{"compound": "tetragonal As₆Ge₅Mn₃", "space_group": "I4̄", "method": "DFT (PBE)", "formation enthalpy [eV/atom]": 0.10}
{"compound": "monoclinic N₃Sc₂Y", "space_group": "P2₁/m", "method": "SevenNet-l3i5 (machine-learned potential)", "formation enthalpy [eV/atom]": -1.83}
{"compound": "monoclinic CN₂NbV₂", "space_group": "Pm", "method": "rVV10", "formation enthalpy [eV/atom]": -0.75}
{"compound": "PtCoNi2B2", "space_group": "Fmm2", "method": "PET-OMat-S (machine-learned potential)", "formation enthalpy [eV/atom]": -0.18}
{"compound": "CoCuSn2", "space_group": "P-6m2", "method": "TPSS", "remark": "doubtful: it includes the strain energy of another functional's geometry", "formation enthalpy [eV/atom]": 0.00}
{"compound": "hexagonal AsMgNa", "space_group": "P6₃/mmc", "method": "DFT (PBE)", "formation enthalpy [eV/atom]": -0.52}
{"compound": "tetragonal S₂Zr", "space_group": "P4₂/nmc", "method": "SCAN", "remark": "doubtful: it includes the strain energy of another functional's geometry", "formation enthalpy [eV/atom]": -1.58, "expt.": "S2Zr (hexagonal, P-3m1): formation enthalpy -577.4 kJ/mol (298 K)"}
{"compound": "orthorhombic Ge₆NbSi₄Sn", "space_group": "C222", "method": "DFT-LDA", "formation enthalpy [eV/atom]": 0.24}
{"compound": "tetragonal Cd₄SSeTe₂", "space_group": "P4̄2m", "method": "DFT (r2SCAN)", "formation enthalpy [eV/atom]": -0.64}
{"compound": "monoclinic GaIMnSe₂", "space_group": "P2/m", "method": "DFT (PBE)", "remark": "doubtful: it includes the strain energy of another functional's geometry", "formation enthalpy [eV/atom]": -0.34}
{"compound": "tetragonal In₂MnSr", "space_group": "I4/mmm", "method": "DFT-LDA", "remark": "not the ground state", "formation enthalpy [eV/atom]": 0.11}
{"compound": "Fe2CoNi9", "space_group": "Cmmm", "method": "DFT (PBEsol)", "formation enthalpy [eV/atom]": -0.04}
{"compound": "Hf2Se3S", "system": "sheet", "method": "DFT (r2SCAN)", "remark": "doubtful: it includes the strain energy of another functional's geometry", "formation enthalpy [eV/atom]": -1.61}
{"compound": "tetragonal Co₂Ni₂RuSi₁₀", "space_group": "I4mm", "method": "PW91", "remark": "doubtful: it includes the strain energy of another functional's geometry", "formation enthalpy [eV/atom]": -0.33}
{"compound": "SrPb3", "space_group": "Pm-3m", "method": "MS2", "remark": "doubtful: it includes the strain energy of another functional's geometry", "formation enthalpy [eV/atom]": -0.37}
{"compound": "orthorhombic B₂Fe₃Ta₆V₃", "space_group": "Imm2", "method": "DFT (PBE)", "formation enthalpy [eV/atom]": -0.27}
{"compound": "Ti2W2RuCu3", "space_group": "I4mm", "method": "vdW-DF", "formation enthalpy [eV/atom]": 0.02}
{"compound": "Heusler Co₂MnSi", "method": "DFT (PBEsol)", "formation enthalpy [eV/atom]": -0.49, "expt.": "formation enthalpy -169 kJ/mol (at 298 K, by direct synthesis calorimetry)"}
{"compound": "rhombohedral BiCuF₄", "space_group": "R3̄m", "method": "DFT (r2SCAN)", "formation enthalpy [eV/atom]": -1.96}
{"compound": "MnP-type CrP", "method": "PET-OMat-S (machine-learned potential)", "formation enthalpy [eV/atom]": -0.56, "expt.": "formation enthalpy -106.7 kJ/mol (298 K, relative to red phosphorus)"}
{"compound": "trigonal ordered ReS₁.₅Se₀.₅", "space_group": "P3m1", "method": "PBE+D3(BJ)", "formation enthalpy [eV/atom]": -0.33}
{"compound": "HfZr2Ni3", "space_group": "Amm2", "method": "PET-OMat-S (machine-learned potential)", "formation enthalpy [eV/atom]": -0.49}
{"compound": "monoclinic PdSe₄Sn", "space_group": "P2/m", "method": "PET-OMAD-S (machine-learned potential)", "remark": "doubtful: it includes the strain energy of another functional's geometry", "formation enthalpy [eV/atom]": -0.33}
{"compound": "trigonal CHf₂N₂Zr", "space_group": "P3̄m1", "method": "DFT (r2SCAN)", "formation enthalpy [eV/atom]": -1.76}